Simulation summary

bcc Ta, -0.5% (111) biaxial strain by optB86b-vdW -> cell volume per atom 17.9 Å³/atom; vs measured: unstrained Ta (Im-3m): volume 18.06 Å³/atom (diffraction)
TaHf$_3$C$_4$ (space group Pmmm) by r2SCAN -> cell volume per atom 12.1 Å³/atom
GaIn$_4$P$_2$Sb$_3$ (space group R3m) by PBEsol -> cell volume per atom 29.5 Å³/atom
AlAg$_2$Sr$_2$ (space group Immm) by PBEsol -> cell volume per atom 26.2 Å³/atom
Ir$_2$Sc$_3$YMg$_4$ (space group Amm2), -2.25% (010) biaxial strain by MS-B86bl -> cell volume per atom 21.5 Å³/atom
ZnCu$_2$GeS$_2$Te$_2$ (space group Fmm2), at 4 gigapascals by HISS -> cell volume per atom 21.5 Å³/atom
Ag$_8$CaSr$_3$ (space group Cm) by PBEsol -> cell volume per atom 24.0 Å³/atom
RbF$_2$ (space group I4/mmm), +3% [100] uniaxial strain by SevenNet-l3i5 (machine-learned potential) -> cell volume per atom 20.3 Å³/atom
SnMgNa$_2$Se$_4$ (space group I$\bar{4}$), at 1 gigapascals by PBEsol -> cell volume per atom 26.9 Å³/atom
GaSb-I, at 3 gigapascals by r2SCAN+D3(BJ) -> cell volume per atom 27.1 Å³/atom
Pb$_3$Zn$_2$S$_3$Se$_2$ (space group R$\bar{3}$m) by r2SCAN+SOC -> cell volume per atom 23.1 Å³/atom
ZnAu$_5$ (space group P2/m) by r2SCAN -> cell volume per atom 17.0 Å³/atom
Mo$_3$TaTi$_2$ (space group Cmmm), +2% [100] uniaxial strain by r2SCAN+SOC -> cell volume per atom 16.1 Å³/atom
Ta$_4$Bi$_3$InO$_{16}$ (space group P1) by HSE06 -> cell volume per atom 13.2 Å³/atom
Al$_4$Pt$_3$Co (space group R3), at 4.5 gigapascals by r2SCAN -> cell volume per atom 13.6 Å³/atom
CdI2-type VI$_2$, +1.5% [1$\bar{1}$00] uniaxial strain by r2SCAN+D3(BJ) -> cell volume per atom 32.5 Å³/atom
Zn$_5$Mg$_3$S$_5$Se$_3$ (space group P3m1) by PBEsol -> cell volume per atom 21.6 Å³/atom
NOClF4 (space group I4cm), at 3 GPa by PET-OMAD-S+D3(BJ) (machine-learned potential) -> cell volume per atom 12.7 Å³/atom
Pd3AgCu2 (space group P-3m1) by MACE-MPA-0 (machine-learned potential) -> cell volume per atom 14.8 Å³/atom
W2Ti2S7Se (space group P3m1) by r2SCAN+D3(BJ) -> cell volume per atom 18.8 Å³/atom
NiSi2P3 (space group Imm2) by MACE-MPA-0 (machine-learned potential) -> cell volume per atom 17.2 Å³/atom
Sn₂CdSrO₆ (space group R3, #146) by PBEsol -> cell volume per atom 13.8 Å³/atom
In$_2$Pt (space group Fm$\bar{3}$m), -2.4% (111) biaxial strain by LAK -> cell volume per atom 22.7 Å³/atom; vs measured: unstrained In2Pt (Fm-3m): volume 21.37 Å³/atom (diffraction)
PbZnP$_2$ (space group I$\bar{4}$2d) by vdW-DF2 -> cell volume per atom 26.9 Å³/atom
SrNi2Si2 (space group I4/mmm), -2.4% biaxial strain in the (001) plane by MACE-MPA-0 (machine-learned potential) -> cell volume per atom 16.6 Å³/atom
Zn$_2$BeSTe$_2$ (space group P6$_3$mc) by PBEsol+D3(BJ) -> cell volume per atom 22.2 Å³/atom
Al$_2$AsSb (space group P$\bar{4}$m2), +2.4% (001) biaxial strain by PBEsol -> cell volume per atom 26.6 Å³/atom
rock-salt ScN, +3% [111] uniaxial strain by PBEsol -> cell volume per atom 11.4 Å³/atom; vs measured: unstrained ScN (Fm-3m): volume 11.46 Å³/atom (diffraction)
La4Mg3Ga (space group R-3m) by PET-OMAD-S (machine-learned potential) -> cell volume per atom 28.6 Å³/atom
Ir$_2$Hf$_2$Ca (space group I4/mmm) by r2SCAN -> cell volume per atom 21.9 Å³/atom
TiAl3-type Pd3In (space group I4/mmm), at 7.5 GPa by SCAN -> cell volume per atom 15.2 Å³/atom
zinc-blende MnTe by PBEsol -> cell volume per atom 30.4 Å³/atom; vs measured: MnTe (P63/mmc): volume 26.62 Å³/atom (diffraction)